DFT results

With revPBE+D3, we obtain for Eu3Fe5O12 (Ia-3d) a C33 of 206 GPa, a C44 of 55.5 GPa and a C66 of 55.5 GPa. When it is measured, the C44 is 76.2 GPa (garnet, single crystal, 300 K). With LDA, we obtain for Gd5Si3 (P63/mcm, No. 193) a ΔE_f of -0.68 eV per atom. Calculations on natrotantite (Na2Ta4O11) with r²SCAN yield a V/N of 12.0 A^3/atom. Measurements on it find a volume of 11.92 Å³/atom (293 K, diffraction). Calculations on YAB (yttrium aluminium borate) with LDA yield a sound velocity, longitudinal of 9.20 km/s, a transverse speed of sound of 4.74 km/s and a Debye temperature (Θ_D) of 755 K. Experiment gives it a Debye temperature of 820 K (calorimetric, approximate, from specific heat at 1.5-25 K). With LAK, we obtain for rhombohedral elemental bismuth a C33 of 17.3 GPa, a C44 of 4.8 GPa and a C66 of 17.7 GPa. As measured, it has a C33 of 37 GPa (trigonal, single crystal, 298 K), a C44 of 11.5 GPa (at 290 K, by ultrasonic pulse echo overlap, on a single crystal) and a C66 of 19.4 GPa (at 290 K, by ultrasonic pulse echo overlap, on a single crystal). With SCAN, we obtain for MAX-phase chromium aluminium carbide a compression modulus of 171 GPa. As measured, it has a bulk modulus of 165 GPa (powder, synchrotron X-ray diffraction in diamond-anvil cell). Calculations on sodium metaborate (R-3c, No. 167) with rev-vdW-DF2 yield a V/N of 10.9 A^3/atom. Measurements on NaBO2 (R-3c) find a volume of 11.08 Å³/atom (diffraction). Calculations on willemite (zinc orthosilicate) with revTPSS yield a calculated VBM–CBM gap of 2.89 eV. In experiments on it, the band gap is 5.4 eV (willemite).